NiSbSe4 in P2/m, #10, ε_biax = +1.5% in the (001) plane by DFT (PBEsol) → lattice parameter a 5.209 Å, length of lattice vector b 3.780 Å, lattice parameter c 6.427 Å, density ρ 6.514 g/cm³, average nearest-neighbor distance ⟨dNN⟩ 2.492 Å, shortest Ni–neighbor distance in the first coordination shell 2.432 Å
zinc orthostannate in I-42d, #122 by SevenNet-0+D3(BJ) (machine-learned potential) → heat of formation -1.49 eV per atom
Ge5Si in P-3m1, #164, ε_biax = -3% in the (0001) plane by Tersoff (force field) → lowest zone-center optical phonon frequency (negative if imaginary) 56.53 1/cm
SiZr5N6 in C2/m, #12 by DFT (PBE) → volume 11.6 Å³ per atom
monoclinic hafnium oxide in P21/c, #14 by DFT-LDA → calculated band-gap energy 3.85 eV; vs experiment: band gap = 5.7 eV (monoclinic)
Zr2HfSe6 in P-3m1, #164 by MACE-MPA-0 (machine-learned potential) (remark: doubtful: it relaxed to a cell whose proportions differ from the given one's by over 8%) → volume 23.6 Å³ per atom
tantalum pentoxide in Cmmm, #65 by PET-OMAD-S (machine-learned potential) → volume 13.8 Å³ per atom; vs experiment: Ta2O5 (Pmmm): volume = 12.73 Å³/atom (diffraction)
SC16 gallium arsenide in Pa-3, #205 by PBEsol+D3(BJ) → heat of formation -0.18 eV per atom; vs experiment: GaAs (F-43m): formation enthalpy = -71 kJ/mol (298 K)